Calculations on hexagonal CdSe (+1.5% shear deformation between [11-20] and [1-100]) with LDA (remark: without LO-TO splitting) yield an ω_max(Γ) of 193 cm-1. With PBE+D3(BJ), we obtain for ScInSe2Te in R3m a volume per atom of 26 Å³/atom. With LDA, we obtain for ReMo2TiS8 in P3m1, #156 (under biaxial strain of +3% in the (0001) plane) (remark: doubtful) a DOS within ~0.4 eV of EF of 0.303 states/eV per atom. Measurements on PdTe2 (P-3m1) at ambient pressure find a volume of 23.90 Å³/atom (113 K, diffraction). With PET-MAD-S 1.6 (machine-learned potential), we obtain for merenskyite (PdTe2) (pressurized to 4 GPa) a volume per atom of 24 Å³/atom. Calculations on delta-WN with SCAN yield a DOS within ~0.2 eV of EF of 0.479 states/eV per atom and a mean Fermi speed of 7.486 10⁵ m/s. With r2SCAN, we obtain for NiLa2SrO5 in I4/mcm, #140 a highest spin moment of any atom of 1.540 μ_B. With PBE, we obtain for Pd2EuGe2 in P4/nmm, #129 (under biaxial strain of -1.5% in the (110) plane) a highest spin moment of any atom of 6.483 μ_B, a strain energy of 2.781 meV/atom and an average in-plane normal stress (+ tensile, − compressive) of -1.305 GPa. In experiments on unstrained Sb2SeTe2 (tetradymite type, R-3m), a = 4.188, c = 29.937 Å. With PBE+D3(BJ), we obtain for tetradymite-type Sb2SeTe2 (under biaxial strain of -0.8% in the (0001) plane) a unit cell dimension a of 4.153 Å, a lattice constant c of 29.57 Å, a mass density of 6.514 g/cm³, an average nearest-neighbor distance of 2.978 Å, a shortest Se–X distance (X in the first shell) of 2.986 Å and a maximum distance from Se to its first-shell neighbors of 2.986 Å. Calculations on SnGeO4 in Cmmm (+3.6% shear strain between [001] and [010]) with HSE06@PBE yield a calculated electronic band gap of 2.8 eV. Calculations on GaInAsP in Pmm2, #25 with MACE-MPA-0 (machine-learned potential) yield a volume per atom of 25 Å³/atom. In the lab, NiS (P63/mmc) shows a volume of 13.60 Å³/atom (diffraction). Calculations on alpha-NiS in P63/mmc, #194 with PBEsol yield a volume per atom of 13 Å³/atom. With MACE-MPA-0 (machine-learned potential), we obtain for Al2Ga2InScN6 in Cm, #8 (under biaxial strain of +1% in the (100) plane) a volume per atom of 13 Å³/atom.